TaCu3Te3Se (#160) (-1.2% biaxial strain in the (10-10) plane) was studied in r²SCAN0, where its calculated band gap equals 2.47 eV.

wurtzite gallium nitride was studied in HSE, where its calculated band gap equals 3.23 eV. Experimentally, GaN (P63mc) has a band gap of 3.51 eV (wurtzite, 2 K).

Within rev-vdW-DF2, ScSbSe2Te (P2/m) is found to have a calculated band gap of 0.32 eV.

SrFe2ZrO6 (R32) was studied in GGA-PBEsol, where its calculated band gap equals 0.00 eV.

Within HSE06@PBE, TaNbO5 (P21/m) (at 8 GPa) is found to have a calculated band gap of 4.03 eV.

Bi4O3S3 (P2/m) (on the lattice of Y4O3S3) was studied in HSE (remark: doubtful: a control may not isolate what it is meant to, or may not be quite as described), where its calculated band gap equals 0.83 eV.

ZrSiC2 (#160) (+4.5% biaxial strain in the (0001) plane, other dimensions held) was studied in PBE0, where its calculated band gap equals 2.63 eV.

La3BaP3S (#187) was studied in PBE0, where its calculated band gap equals 2.05 eV.

Al2YLaO6 (#155) (-2.4% uniaxial strain along [0001]) was studied in HSE, where its calculated band gap equals 6.15 eV.

Within HSE, Al2PSb (#160) (at 2 GPa) is found to have a calculated band gap of 1.06 eV.

Within HSE06@PBE, NaRb3H4 (Pmmm) is found to have a calculated band gap of 3.31 eV.

Within GW (G0W0 from PBE), cubic strontium stannate (+2% uniaxial strain along [111]) is found to have a calculated band gap of 2.15 eV. When unstrained SrSnO3 (orthorhombic perovskite, Pnma) is measured, the band gap is 4.27 eV (indirect).

Within HSE06@PBE, SnGeSi2O8 (#44) (at 15 GPa) is found to have a calculated band gap of 5.17 eV.

Within PBE+D4, ZnMgBa4As4 (#23) (-2.25% biaxial strain in the (001) plane) is found to have a calculated band gap of 0.63 eV.

Cd2SSe (#8) (Cm order with 50% unlike pairs) was studied in revPBE+D3(BJ), where its calculated band gap equals 1.10 eV.

Pb5SSeTe3 (#107) (+0.8% uniaxial strain along [001]) was studied in GGA-PBE, where its calculated band gap equals 0.54 eV.